DFT results

r2SCAN run on ordered In0.4Ga0.4Al0.2 (P4/mbm, #127) finished: interband ε2 (3 eV) = 6.5, interband ε2 (5 eV) = 1.3
r2SCAN run on LaPdCu2 (Cmcm) finished: quadrupole coupling size (Pd) = 172 MHz, highest NQR line (Pd) = 51.3 MHz, field gradient Vzz (Cu) = -1.05 ×10²¹ V/m², field gradient's asymmetry (Cu) = 0.28, quadrupole coupling size (Cu) = 5.58 MHz, highest NQR line (Cu) = 2.82 MHz
r2SCAN run on YTiAsO (P4/nmm, #129) finished: unscreened plasma energy of free electrons = 3.25 eV, least unscreened plasma energy over polarisations = 0.40 eV, lowest plasmon = 1.27 eV, interband onset = 0.32 eV, width of clear window above plasmon = 0.05 eV, sunlight absorbed by an opaque piece = 65 %
r2SCAN run on potassium praseodymium fluoride (KPrF4) (Pnma, #62) finished: mean electron effective mass = 1.60 electron masses
r2SCAN run on La2B5 (C2/c) finished: elastic constant (C44) = 88.6 GPa, elastic constant (C55) = 90.4 GPa, elastic constant (C66) = 33.4 GPa, elastic constant (C15) = 59.5 GPa, elastic constant (C25) = -5.0 GPa, elastic constant (C35) = -29.5 GPa
r2SCAN run on magnesium niobium rhodium boride (Mg2NbRh5B2) (P4/mbm, #127) finished: mean Bader charge (Mg) = 1.64 e, mean Bader charge (Nb) = 1.26 e, mean Bader charge (Rh) = -0.88 e, mean Bader charge (B) = -0.06 e
r2SCAN run on silver sulfide (AgS) (P63/mmc, #194) finished: width of hyperbolic range = 0.83 eV, mean interband ε2 from 800 to 2500 nm = 2.3
r2SCAN run on zinc phosphate (P21/c, #14) finished: volume = 11 Å³ per atom [experimental value: Zn3(PO4)2 (C2/c): volume 12.80 Å³/atom (diffraction)]
r2SCAN run on B2 TaMo finished: plasma frequency = 8.08 eV, rms Fermi velocity = 8.66 ×10⁵ m/s, resistivity times mean free path = 6.88 ×10⁻¹⁶ Ω m²
HSE06 run on CaV(PO4)2 (C2/m, #12) finished: sizes of the largest moments within atomic spheres (V) = 0.79 μB
r2SCAN run on cesium lanthanum uranium oxide (Cs2LaU3O12) (R-3m, #166) finished: electrons per atom (filled shells, Cs 5p) = 6.0, band centre from the Fermi level (filled shells, Cs 5p) = -6.91 eV, electrons per atom (filled shells, La 5d) = 1.0, band centre from the Fermi level (filled shells, La 5d) = -2.67 eV, electrons per atom (filled shells, La 4f) = 0.2, band centre from the Fermi level (filled shells, La 4f) = -1.70 eV
r2SCAN run on RbZn4AsP2 (P4/mmm) finished: formation energy = -0.4 eV per atom
r2SCAN run on SrAlSi (P-6m2) finished: interband ε2 (3 eV) = 12, interband ε2 (5 eV) = 6.4
r2SCAN run on NaAcO2 (I41/amd) finished: electron mass (in the ab plane) = 0.44 m_e, electron mass (along c) = 0.32 m_e
r2SCAN run on calcium nickel silicide (Ca7Ni4Si13) (P4/m, #83) finished: mean interband ε2 from 800 to 2500 nm = 30
r2SCAN run on Ti-Pt-Cu compound TiPt8Cu2 (C2/m, #12) finished: volume = 15 Å³ per atom